First-principles data

Calculations on Ta<sub>3</sub>NbRu<sub>4</sub> (I4/mmm, tetragonal) with DFT (r2SCAN) yield an E<sub>form</sub> of -0.32 eV atom⁻¹. Calculations on Ti3WIr2 (P4/mmm) with DFT (r2SCAN) yield an E<sub>form</sub> of -0.69 eV atom⁻¹. Calculations on PdIn<sub>2</sub> (I4/mcm, tetragonal) with hybrid DFT (HSE06) (remark: doubtful: it includes the strain energy of another functional's geometry) yield an E<sub>form</sub> of -0.53 eV atom⁻¹. With DFT (r2SCAN), we obtain for Zr<sub>4</sub>Ti<sub>2</sub>NbBi (Amm2, orthorhombic) an E<sub>form</sub> of -0.05 eV atom⁻¹. With r²SCAN+D3(BJ), we obtain for ZrSnSe4 (C2/m) an E<sub>form</sub> of -0.95 eV atom⁻¹. Calculations on ScTiCo<sub>2</sub> (Fm-3m, cubic) with DFT-LDA (remark: doubtful: it includes the strain energy of another functional's geometry) yield an E<sub>form</sub> of -0.42 eV atom⁻¹. With hybrid DFT (HSE06), we obtain for Hf<sub>2</sub>NiSi<sub>2</sub> (C2/m, monoclinic) (remark: doubtful: it includes the strain energy of another functional's geometry) an E<sub>form</sub> of -0.93 eV atom⁻¹. Calculations on RbLiCd<sub>3</sub>O<sub>4</sub> (Cm, monoclinic) with DFT (r2SCAN) (remark: doubtful: it includes the strain energy of another functional's geometry) yield an E<sub>form</sub> of -1.39 eV atom⁻¹. Calculations on K<sub>2</sub>TiBrCl<sub>5</sub> (I4mm, tetragonal) with PET-OMat-S (machine-learned potential) yield an E<sub>form</sub> of -1.91 eV atom⁻¹. Experiment gives Mg2SiO4 (Fd-3m) a formation enthalpy of -2130 kJ/mol (298.15 K). With hybrid DFT (HSE06), we obtain for Mg2SiO4 (Fd-3m) an E<sub>form</sub> of -2.92 eV atom⁻¹. Calculations on HfTi<sub>2</sub>Te<sub>4</sub>Se<sub>2</sub> (C2/c, monoclinic) with rev-vdW-DF2 yield an E<sub>form</sub> of -0.89 eV atom⁻¹. Calculations on RhZnSb (F-43m, cubic) with PET-OMat-S (machine-learned potential) yield an E<sub>form</sub> of -0.32 eV atom⁻¹. With DFT (PBEsol), we obtain for Zr<sub>6</sub>PdTe<sub>2</sub> (P-62m, hexagonal) an E<sub>form</sub> of -0.67 eV atom⁻¹. With TM, we obtain for Ba2NiSbO6 (Fm-3m) an E<sub>form</sub> of -2.07 eV atom⁻¹. With WC, we obtain for Li<sub>2</sub>AgAsSeS<sub>3</sub> (Cm, monoclinic) (remark: doubtful: it includes the strain energy of another functional's geometry) an E<sub>form</sub> of -0.55 eV atom⁻¹. With BEEF-vdW, we obtain for Pt<sub>3</sub>Ni<sub>4</sub> (Immm, orthorhombic) (remark: doubtful: it includes the strain energy of another functional's geometry) an E<sub>form</sub> of -0.07 eV atom⁻¹. Calculations on CdHg<sub>2</sub>Se<sub>2</sub>Te (Cmc2<sub>1</sub>, orthorhombic) with hybrid DFT (HSE06) (remark: doubtful: it includes the strain energy of another functional's geometry) yield an E<sub>form</sub> of -0.42 eV atom⁻¹. With DFT-LDA, we obtain for Cs<sub>2</sub>KRbMg<sub>2</sub>Cd<sub>2</sub>Sb<sub>4</sub> (Fmm2, orthorhombic) an E<sub>form</sub> of -0.54 eV atom⁻¹. Calculations on Pt2Ni5 (I4/mmm) with DFT (PBEsol) yield an E<sub>form</sub> of 0.02 eV atom⁻¹. With SevenNet-l3i5 (machine-learned potential), we obtain for TaNb<sub>3</sub>Ni<sub>4</sub>Pt<sub>4</sub> (Pmm2, orthorhombic) an E<sub>form</sub> of -0.52 eV atom⁻¹. Experimentally, In2S3 (I41/amd) has a formation enthalpy of -82.8 kcal/mol (Knudsen mass spectrometry). With DFT (r2SCAN), we obtain for epsilon-indium(III) sulfide an E<sub>form</sub> of -0.77 eV atom⁻¹. Calculations on Zn2TeSe (Pmc21) with DFT (PBEsol) yield an E<sub>form</sub> of -0.51 eV atom⁻¹. With vdW-DF-cx, we obtain for Sc2TaC2 (C2/c) (remark: doubtful: it includes the strain energy of another functional's geometry) an E<sub>form</sub> of -0.68 eV atom⁻¹. Calculations on Cs<sub>2</sub>KHSe<sub>2</sub>O<sub>8</sub> (C2/m, monoclinic) with DFT (r2SCAN) yield an E<sub>form</sub> of -1.38 eV atom⁻¹.